| crystal | symmetry | case | theory | remark | result | expt. |
|---|---|---|---|---|---|---|
| orthorhombic Ti5Si2N3 | Immm, orthorhombic | - | BEEF-vdW | - | volume 12 Å³ per atom | - |
| orthorhombic Zr2Br5Cl | Amm2, orthorhombic | - | B3PW91 | - | calculated widest gap near the Fermi level 1.462 eV; calculated gap between filled and empty levels 1.313 eV | - |
| tetragonal CrNiRh2 | P4/mmm, tetragonal | - | DFT-r2SCAN | doubtful | density of states within about 0.4 eV of the Fermi level 1.070 states/eV per atom; spin polarisation near the Fermi level 49.16 %; largest spin moment on one atom 2.899 μB | - |
| IrPt | R-3m | (10-11) surface, 4.7 Å film | PET-OMat-S (machine-learned potential) | - | surface energy 2.0 J/m² | - |
| RuAl8 | I4/mmm | - | DFT-r2SCAN | - | lattice constant a 8.373 Å; lattice constant c 3.906 Å; density 3.844 g/cm³; mean distance to the nearest neighbour 2.696 Å; shortest distance between two atoms 2.670 Å | - |
| molybdenum trioxide-II | - | Y atom occupying a Mo lattice site, on 1 of 8 sublattice sites | DFT (LDA) | - | net spin moment of the cell 3 μB; largest spin moment on one atom 1.388 μB | - |
| tetragonal InAlSb2 | P-4m2, tetragonal | - | SOGGA | - | calculated smallest direct gap 0.433 eV | - |
| tetragonal HgSb2(110) slab | I41/amd, tetragonal | 4.1 Å slab | DFT-HSE06 | - | ionization potential 4.5 eV | - |
| trigonal PdAg5Sn2 | P3m1, trigonal | Li atom occupying an Ag lattice site (site 3 of 5), Li doping level: 20% | DFT (LDA) | - | density of states within about 0.4 eV of the Fermi level 0.320 states/eV per atom | - |
| Nb2Ru | I4/mmm | (001) surface, 19.1 Å film | MACE-MPA-0 (machine-learned potential) | - | surface energy 2.4 J/m² | - |
| rhombohedral chromium gallium carbide (Cr2GaC) | R3m, rhombohedral | (11-20) slab, 8.5 Å slab | BEEF-vdW | - | net moment 0.4 μB per atom | - |
| triclinic In3Ga2Al2As7 | P1, triclinic | neutral In on the Ga site (site 2 of 2), pure-element reservoirs, 28-atom supercell | r2SCAN+rVV10 | - | defect formation energy 0.2 eV | - |
| orthorhombic FeAl3Si2 | Pbcn, orthorhombic | Zn atom occupying a Fe lattice site, on 1 of 4 sublattice sites | HLE17 | - | density of states within about 0.4 eV of the Fermi level 0.291 states/eV per atom | - |
| orthorhombic Mn5Co3 | Cmmm, orthorhombic | neutral vacant Co site (next to 4 Co and 8 Mn), 32-atom supercell | DFT-PBEsol | doubtful: the run may have ended in a false, metastable or unconverged electronic or spin state | density of states within about 0.4 eV of the Fermi level 1.291 states/eV per atom; spin polarisation near the Fermi level 18.60 %; net spin moment of the cell 10.17 μB; largest spin moment on one atom 1.689 μB | - |
| Ge6AsNO8F6 | R3 | - | rev-vdW-DF2 | - | volume 16 Å³ per atom | - |
| monoclinic CdSn3Zn2O6 | Pm, monoclinic | neutral Cd interstitial, 24-atom supercell | HISS | - | calculated widest gap near the Fermi level 0.949 eV; calculated gap between filled and empty levels 0.949 eV | - |
| tetragonal bismuth oxytelluride (Bi2O2Te) | I4/mmm, tetragonal | Ge atom occupying a Te lattice site, on 1 of 5 sublattice sites | DFT-r2SCAN | - | substitution energy 2.2 eV | - |
| trigonal Cu2Al3 | P-3m1, trigonal | Ir atom occupying an Al lattice site (11-fold site), on 1 of 18 sublattice sites | DFT-r2SCAN | - | density of states within about 0.4 eV of the Fermi level 0.216 states/eV per atom | - |
| triclinic LuMoO4Cl(010) slab | P-1, triclinic | 11.9 Å slab | r2SCAN+SOC | - | calculated smallest direct gap 3.149 eV | - |
| monoclinic Fe2Co3Pt2 | C2/m, monoclinic | - | HISS | - | calculated band gap 0.0 eV | - |
| monoclinic strontium pyrovanadate (Sr2V2O7) | C2/m, monoclinic | Ta atom occupying a vanadium lattice site, on 1 of 6 sublattice sites | HSE12s | - | calculated widest gap near the Fermi level 5.358 eV; calculated gap between filled and empty levels 5.358 eV | undoped Sr2V2O7 (P-1): band gap 2.97 eV (powder, UV-visible absorption edge) |
| tetragonal TiNbAl2 | P4/mmm, tetragonal | neutral vacant Nb site, pure-element reservoirs, 32-atom supercell | DFT-r2SCAN | - | defect formation energy 1.8 eV | - |
| trigonal Sr3Ga3Ge2TaO14 | P321, trigonal | Fe atom occupying a Ge lattice site, on 1 of 4 sublattice sites | AM05 | - | calculated gap between filled and empty levels 0.294 eV | - |
| trigonal CsNaCd2Sb2(11-20) slab | P-3m1, trigonal | 4.8 Å slab | DFT-r2SCAN | - | electron affinity 2.6 eV | - |